Simulation summary

Within DFT-PBEsol, zinc-blende ClCu [F-43m, No. 216] (started as zinc blende) is found to have a V/N of 18.5 Å^3/atom. Experimentally, ClCu (F-43m) has a volume of 19.90 Å³/atom (diffraction).
SrFe2As2 [I4/mmm] was studied in MACE-MPA-0 (machine-learned potential), where its V/N equals 18.0 Å^3/atom. In the lab, SrFe2As2 (I4/mmm) shows a volume of 19.04 Å³/atom (diffraction).
K$_2$MnF$_6$ (potassium manganese fluoride) [P6$_3$mc, No. 186] was studied in PBE+U, where its V/N equals 15.6 Å^3/atom.
AlOCl [Pmmn] was studied in PBE+D3(BJ), where its V/N equals 14.9 Å^3/atom. Experimentally, AlOCl (Pmmn) has a volume of 16.71 Å³/atom (diffraction).
Within DFT-PBEsol, Na$_4$O$_5$Te [P-1, No. 2] (+1.2% biaxial strain in the (001) plane) is found to have a V/N of 12.6 Å^3/atom. Experiment gives unstrained Na4O5Te (P-1) a volume of 11.88 Å³/atom (diffraction).
Hg2OI [C2/c] (+1.6% uniaxial strain along [100]) was studied in DFT (LDA), where its V/N equals 24.2 Å^3/atom. Measurements on unstrained Hg2OI (C2/c) find a volume of 25.21 Å³/atom (diffraction).
Within PET-OMAD-S (machine-learned potential), AsIMg$_2$ [R3m, No. 160] (at 2 GPa) is found to have a V/N of 28.9 Å^3/atom.
Within SevenNet-l3i5 (machine-learned potential), YLuRu6C4 [P6/mmm] (+2.25% biaxial strain in the (0001) plane) is found to have a V/N of 12.9 Å^3/atom.
CHf$_4$N$_2$ [Cccm, No. 66] was studied in PET-OMat-S (machine-learned potential), where its V/N equals 13.6 Å^3/atom.
Within CHGNet 0.3.0+D3(BJ) (machine-learned potential), MgZn3O4 [Cm] (+4.5% biaxial strain in the (001) plane) is found to have a V/N of 12.4 Å^3/atom.
Within PET-OMat-S (machine-learned potential), Cd$_5$Mg$_3$Se$_2$Te$_6$ [R3m, No. 160] is found to have a V/N of 33.9 Å^3/atom.
Within DFT (LDA), nevskite (BiSe) [P-3m1] is found to have a V/N of 28.3 Å^3/atom. As measured, BiSe (Fm-3m) has a volume of 26.87 Å³/atom (diffraction).
ordered PtP$_{1.75}$Sb$_{0.25}$ [R3, No. 146] was studied in DFT-PBEsol, where its V/N equals 16.3 Å^3/atom.
Within DFT-PBE, BiP (bismuth phosphide) [P6$_3$mc, No. 186] is found to have a V/N of 32.6 Å^3/atom.
Within PET-OMat-S (machine-learned potential), cubic Br$_3$CsPb is found to have a V/N of 43.3 Å^3/atom. In the lab, Br3CsPb (Pm-3m) shows a volume of 40.45 Å³/atom (diffraction).
Within DFT-r2SCAN, ClHNa$_2$ [R-3m, No. 166] (-1.6% biaxial strain in the (0001) plane) is found to have a V/N of 17.9 Å^3/atom.
CrFe3O6 [R3] (-2% biaxial strain in the (0001) plane) was studied in rigid-ion Morse (force field), where its V/N equals 9.4 Å^3/atom.
ordered AlP$_{0.75}$As$_{0.25}$ [R3m, No. 160] (-1% uniaxial strain along [11-20]) was studied in PET-OMAD-S+D3(BJ) (machine-learned potential), where its V/N equals 20.4 Å^3/atom.
ordered TaSi$_{0.75}$Ge$_{0.25}$ [Pmmm, No. 47] was studied in DFT-r2SCAN, where its V/N equals 15.8 Å^3/atom.
GeSb$_2$Te$_7$Y$_2$ [P3m1, No. 156] (+3% biaxial strain in the (0001) plane) was studied in rev-vdW-DF2, where its V/N equals 33.1 Å^3/atom.
Within DFT-PBE, HfNb$_2$V$_3$N$_6$ (hafnium niobium vanadium nitride) [P3m1, No. 156] is found to have a V/N of 9.9 Å^3/atom.
Within DFT-PBEsol, HfCrC$_2$ (hafnium chromium carbide) [P4/mmm, No. 123] (remark: not the ground state) is found to have a V/N of 10.5 Å^3/atom.
intermetallic AlCu [Pm-3m, No. 221] was studied in DFT-PBE, where its V/N equals 13.5 Å^3/atom. Experiment gives AlCu (C2/m) a volume of 14.03 Å³/atom (diffraction).
Within DFT-PBE, Be$_2$HgSTe$_2$ [P3m1, No. 156] is found to have a V/N of 24.0 Å^3/atom.
Within PBE+D3(BJ), TiSnS$_4$ (titanium tin sulfide) [C2/m, No. 12] is found to have a V/N of 20.5 Å^3/atom.
Cs$_2$CdPbBr$_6$ (cesium cadmium lead bromide) [Fm-3m, No. 225] was studied in PET-OMat-S (machine-learned potential), where its V/N equals 39.1 Å^3/atom.
GeO$_3$Zn [C2/m, No. 12] was studied in MACE-MPA-0 (machine-learned potential), where its V/N equals 11.0 Å^3/atom.
Within SevenNet-l3i5 (machine-learned potential), LaInGa$_2$S$_6$ (lanthanum indium gallium sulfide) [P4/mmm, No. 123] (remark: doubtful: it relaxed to a cell whose proportions differ from the given one's by over 8%) is found to have a V/N of 21.6 Å^3/atom.
Within PBE+D3(BJ), PtReS$_3$Se [P3m1, No. 156] is found to have a V/N of 18.2 Å^3/atom.
S$_2$Se$_2$SnZr [P2/m, No. 10] (+3% biaxial strain in the (100) plane) was studied in PBE+D3(BJ), where its V/N equals 24.3 Å^3/atom.
Within DFT-PBE, CNa$_6$Te [P-6m2, No. 187] is found to have a V/N of 26.0 Å^3/atom.
AlGa$_2$N$_3$ (aluminum gallium nitride) [Cm, No. 8] was studied in DFT-PBEsol, where its V/N equals 11.1 Å^3/atom.